Computed values

Li4SeO5 [C2/c], (001) surface, 3.9 Å film | TASK | calculated band gap 4.6 eV
Ta [Im-3m], (001) surface, 4.9 Å film | WC | calculated band gap 0.0 eV [lab value: bulk Ta (Im-3m): band gap 0 eV (a metal, no gap)]
FrNa$_2$Cu$_3$P$_2$ [R-3m] | DFT-HSE06 | calculated band gap 1.3 eV
NbWPd$_2$Si$_2$ [P2$_1$/m], (010) surface plane, 3.7 Å film | DFT-HSE06 | calculated band gap 0.0 eV
ordered In$_{0.5}$Ga$_{0.5}$BAs$_2$ [P1], (010) surface plane, 3.7 Å film | HISS | calculated band gap 2.2 eV
CsH$_2$N, (110) surface slab, about 10 Å thick (on the ordered crystal's own axes) | HSE12 | calculated band gap 3.1 eV
iron(II) pyrophosphate [C2/m], (010) surface plane, 11.9 Å film | DFT-HSE06 (remark: doubtful: the cells may differ in a second way, such as a distortion that only some of them made, so their differences needn't come from the stated change) | calculated band gap 3.5 eV
Sc$_5$ZrSb$_6$ [C2/m] | DFT (LDA) | calculated band gap 0.0 eV
TiNbMnRu [F-43m] | HISS | calculated band gap 0.0 eV
YBiO4 [C2/c], (010) surface, 11.0 Å film | r2SCAN+D3(BJ) | calculated band gap 1.4 eV
potassium monophosphide [P2$_1$2$_1$2$_1$], (100) surface plane, 9.0 Å film | HISS | calculated band gap 0.4 eV
IrAlO$_4$ [Cmmm], (100) surface plane, 6.2 Å film | DFT-HSE06 | calculated band gap 0.0 eV
BaSrCaPbSe4 [P2/m] | DFT-PBEsol | calculated band gap 1.9 eV
Ti$_4$TaMn [C2/m], (010) surface plane, 8.9 Å film | DFT-r2SCAN | calculated band gap 0.0 eV
ordered K$_{0.5}$Rb$_{1.5}$Al$_2$As$_2$O [P1] | DFT-r2SCAN | calculated band gap 2.3 eV
14H polytype of lead diiodide, two-dimensional crystal, 4 layers | DFT-HSE06 | calculated band gap 3.0 eV [lab value: PbI2 (R-3m): band gap 2.98 eV (film, 1 layer, scanning tunnelling spectroscopy)]